DFT results

r²SCAN run on CaInCl3 (Cmcm) finished: lattice parameter a = 4.062 Å, lattice parameter b = 13.55 Å, unit-cell edge length c = 10.38 Å, density ρ = 3.037 g/cc, average nearest-neighbor distance = 2.803 Å, mean separation ⟨d⟩ between chlorine and its 2 closest neighbors = 2.739 Å
HSE run on KGaGe (P6_3/mmc, #194) finished: lattice parameter a = 4.240 Å, unit-cell edge length c = 11.02 Å, density ρ = 3.514 g/cc, average nearest-neighbor distance = 2.860 Å
r²SCAN run on InGa3PSb3 (P3m1, #156) finished: lattice parameter a = 4.280 Å, unit-cell edge length c = 14.20 Å, density ρ = 5.311 g/cc, average nearest-neighbor distance = 2.577 Å, minimum distance from Ga to its nearest neighbors = 2.383 Å, distance from Ga to its farthest first-shell neighbor = 2.674 Å
HSE run on MgZn3Se2Te2 (P3m1) finished: lattice parameter a = 4.226 Å, unit-cell edge length c = 14.01 Å, density ρ = 4.856 g/cc, average nearest-neighbor distance = 2.553 Å, minimum distance from Mg to its nearest neighbors = 2.704 Å, distance from Mg to its farthest first-shell neighbor = 2.793 Å
r²SCAN run on ZnZrBi (P4/nmm, #129) finished: lattice parameter a = 4.395 Å, unit-cell edge length c = 7.066 Å, density ρ = 8.894 g/cc, average nearest-neighbor distance = 2.892 Å, mean separation ⟨d⟩ between zinc and its 9 closest neighbors = 3.016 Å
r²SCAN run on Sc3Co6CdIn2 (C2/m) finished: lattice parameter a = 8.813 Å, lattice parameter b = 6.012 Å, unit-cell edge length c = 6.818 Å, density ρ = 7.898 g/cc, average nearest-neighbor distance = 2.657 Å, angle β between the conventional lattice vectors a and c = 104.8 °
r²SCAN run on Rb2LiIrF6 (Fm-3m, #225) finished: lattice parameter a = 8.238 Å, density ρ = 5.751 g/cc, average nearest-neighbor distance = 2.215 Å
HSE06+D3 run on H4GeNCl3 (R3, #146), at 1 GPa finished: lattice parameter a = 7.046 Å, unit-cell edge length c = 10.60 Å, density ρ = 2.154 g/cc, average nearest-neighbor distance = 1.588 Å, minimum distance from Ge to its nearest neighbors = 2.359 Å, distance from Ge to its farthest first-shell neighbor = 2.359 Å
r²SCAN run on Pt5Au (P4/mmm) finished: lattice parameter a = 2.792 Å, unit-cell edge length c = 12.04 Å, density ρ = 20.73 g/cc, average nearest-neighbor distance = 2.783 Å, minimum distance from Pt to its nearest neighbors = 2.780 Å, distance from Pt to its farthest first-shell neighbor = 2.883 Å
r²SCAN run on CuAu-I-type PtMn (remark: doubtful: the run may have ended in a false, metastable or unconverged electronic or spin state) finished: lattice parameter a = 2.841 Å, unit-cell edge length c = 3.660 Å [expt.: a = 2.827 Å (β1, primitive tetragonal, 50 at.% Pt, c/a = 1.298, X-ray diffraction)]
HSE run on KH2N (Cm, #8) finished: lattice parameter a = 6.942 Å, lattice parameter b = 4.559 Å, unit-cell edge length c = 3.813 Å, density ρ = 1.606 g/cc, average nearest-neighbor distance = 1.443 Å, mean separation ⟨d⟩ between potassium and its 14 closest neighbors = 2.965 Å [expt.: KH2N (P21/m): density 1.64 g/cm³ (298 K)]
r²SCAN run on Y6Ge3Se2S (C2/m, #12), +0.75% biaxial strain in the (001) plane finished: lattice parameter a = 7.169 Å, lattice parameter b = 12.42 Å, unit-cell edge length c = 7.118 Å, density ρ = 5.238 g/cc, average nearest-neighbor distance = 2.888 Å, minimum distance from S to its nearest neighbors = 2.935 Å
r²SCAN run on CsC (P-62m) finished: lattice parameter a = 8.609 Å, unit-cell edge length c = 5.968 Å, density ρ = 3.769 g/cc, average nearest-neighbor distance = 2.323 Å [expt.: a = 8.637 Å]
r²SCAN+D3(BJ) run on BiSeCl (Cmc2_1, #36) finished: lattice parameter a = 4.101 Å, lattice parameter b = 7.101 Å, unit-cell edge length c = 12.27 Å, density ρ = 6.009 g/cc, average nearest-neighbor distance = 2.866 Å, mean separation ⟨d⟩ between chlorine and its 3 closest neighbors = 2.936 Å
r²SCAN run on ZrAuZnSn (Pmmm, #47) finished: lattice parameter a = 4.132 Å, lattice parameter b = 4.210 Å, unit-cell edge length c = 4.357 Å, density ρ = 10.35 g/cc, average nearest-neighbor distance = 2.950 Å
r²SCAN run on Ra2AsI (R-3m, #166), -1% uniaxial strain along [11-20] finished: lattice parameter a = 4.977 Å, unit-cell edge length c = 25.88 Å, density ρ = 5.902 g/cc, average nearest-neighbor distance = 3.477 Å, minimum distance from As to its nearest neighbors = 3.356 Å, distance from As to its farthest first-shell neighbor = 3.370 Å